Q: What does DFT-r2SCAN give for ZnS (P63mc) (+3% biaxial strain in the (0001) plane)?
A: The average volume per atom is 20 Å³ per atom.
When unstrained ZnS (16-layer polytype, P63mc) is measured, the volume is 19.78 Å³/atom (diffraction).

Q: What does rMS-RPBEl give for Au3Cr (P63/mmc) (spins up-down-up-down)?
A: The magnetic moment is 0.0 μB/atom.

Task: estimate the GFN1-xTB (tight binding) result for Ag2CaBr4 (C2/m).
Answer: average volume per atom 29 Å³ per atom

Q: What does AM05 give for La2Sc2HfZrPt4 (C222) (+6.75% shear strain between [100] and [001])?
A: The average DOS within approximately ±0.2 eV of the Fermi level is 0.929 states/eV per atom.

Task: estimate the DFT-PBEsol result for La2PO2 (I4/mmm).
Answer: heat of formation -2.6 eV atom⁻¹

Q: What does DFT-r2SCAN give for LaPRu2Si (I4mm)?
A: The average DOS within approximately ±0.2 eV of the Fermi level is 0.414 states/eV per atom.

Q: What does DFT (LDA) give for Cu4Hf2STe5 (Cm) (remark: doubtful: the gap is so narrow that the bands may be inverted)?
A: The harmonic average of the effective mass of holes over crystal directions is 0.258 m0.

Q: What does DFT-r2SCAN give for GdOH (R-3m) (+3% biaxial strain in the (0001) plane, other dimensions held)?
A: The magnetic moment is 2.3 μB/atom.

Q: What does r²SCAN+D3(BJ) give for CdO2Sn (Pmm2) (at 8 GPa)?
A: The average volume per atom is 15 Å³ per atom.

Task: estimate the PET-MAD-S 1.6 (machine-learned potential) result for LiPtRhSc (F-43m).
Answer: average volume per atom 15 Å³ per atom

Task: estimate the PBEsol+DMFT result for MnO8Rh2W (P2/m).
Answer: calculated electronic band gap 0.3 eV

Q: What does PET-OMat-S (machine-learned potential) give for AlHf3Mn4 (R-3m)?
A: The K0 is 142 GPa.

Task: estimate the DFT-HSE06 result for As3GaIn2 (C2/m) (+1% biaxial strain in the (001) plane).
Answer: calculated electronic band gap 0.0 eV

Q: What does DFT-r2SCAN give for AgCu5Ni2 (C2/m) (+3% uniaxial strain along [001], other dimensions held)?
A: The magnetic moment is 0.1 μB/atom.

Q: What does DFT-HSE06 give for GeLi2PbS3Se (Cc)?
A: The calculated electronic band gap is 2.9 eV.

Task: estimate the DFT-PBEsol result for PtSn4-type IrSn4 (-1.2% biaxial strain in the (010) plane) (remark: doubtful).
Answer: average DOS within approximately ±0.2 eV of the Fermi level 0.367 states/eV per atom

Task: estimate the DD-r²SCANH result for C3H12AlN (R3m) (+3.6% biaxial strain in the (11-20) plane).
Answer: calculated lowest direct bandgap 9.053 eV

Task: estimate the DFT-PBEsol result for LuMg2O2P2Y (P2/m).
Answer: lowest photon energy hν with α ≥ 10 μm⁻¹ 3.254 eV, R(589 nm) 26.04 %, n at 589 nm 3.084, optical extinction coefficient at a wavelength of 589 nm 0.007, n at 193 nm 1.359 and optical extinction coefficient at a wavelength of 193 nm 1.980

Task: estimate the DFT-HSE06 result for calcium orthostannate (Fddd).
Answer: calculated lowest direct bandgap 4.013 eV and median ħω of optical transitions 10.09 eV
In experiments on Ca2SnO4 (Pbam), the band gap is 5.05 eV.

Task: estimate the vdW-DF result for KOTl (C2/m).
Answer: electron band mass 0.41 m0

Q: What does DFT (LDA) give for Ag5Au2 (I4/mmm) (-2% biaxial strain in the (100) plane) (remark: doubtful: the k-mesh, or the interpolation on it, may be too coarse)?
A: The average DOS within approximately ±0.2 eV of the Fermi level is 0.249 states/eV per atom.

Q: What does DFT-HSE06 give for NbO8Ti2V (Pmmm)?
A: The magnetic moment is 0.2 μB/atom.

Task: estimate the DFT-PBEsol result for BInIr2 (Cmcm).
Answer: average volume per atom 14 Å³ per atom

Q: What does DFT (LDA) give for Se3Sn2Sr (Immm)?
A: The harmonic average of the effective mass of holes over crystal directions is 0.147 m0.

Task: estimate the MS-B86bl result for Ge2NZr6 (P-31m) (-1% biaxial strain in the (11-20) plane).
Answer: average DOS within approximately ±0.2 eV of the Fermi level 0.728 states/eV per atom

Q: What does DFT-PBEsol give for AlBiRu3Y (P-6m2)?
A: The heat of formation is -0.1 eV atom⁻¹.

Q: What does r²SCAN+D3(BJ) give for C18H16N2O4 (P-1) (at 4.5 GPa) (remark: without LO-TO splitting)?
A: The maximum zone-center phonon frequency (no LO-TO splitting) is 3265 cm⁻¹.

Q: What does PET-OMat-S (machine-learned potential) give for Hf2CrMoN2 (Amm2)?
A: The average volume per atom is 13 Å³ per atom.

Task: estimate the optPBE-vdW result for Ni3PdSn3 (Cm).
Answer: average DOS within approximately ±0.2 eV of the Fermi level 0.594 states/eV per atom

Task: estimate the DFT (LDA) result for ordered Mg0.25Zn0.75Se (P-43m).
Answer: harmonic average of the effective mass of holes over crystal directions 0.273 m0, G_VRH 23.60 GPa, aggregate Young's modulus Y (VRH) 62.83 GPa, C11 82.19 GPa and C12 51.82 GPa

Q: What does DFT-HSE06 give for silica (P6322) (-2.4% uniaxial strain along [11-20]) (remark: doubtful: the cells may differ in a second way, such as a distortion that only some of them made, so their differences needn't come from the stated change)?
A: The harmonic average of the effective mass of holes over crystal directions is 1.862 m0, the E_strained − E_unstrained is 1.438 meV atom⁻¹ and the uniaxial stress σ (positive in tension) is -1.107 GPa.

Task: estimate the HISS result for CoPdCu4Zn6 (I4/mmm).
Answer: average DOS within approximately ±0.4 eV of the Fermi level 0.211 states/eV per atom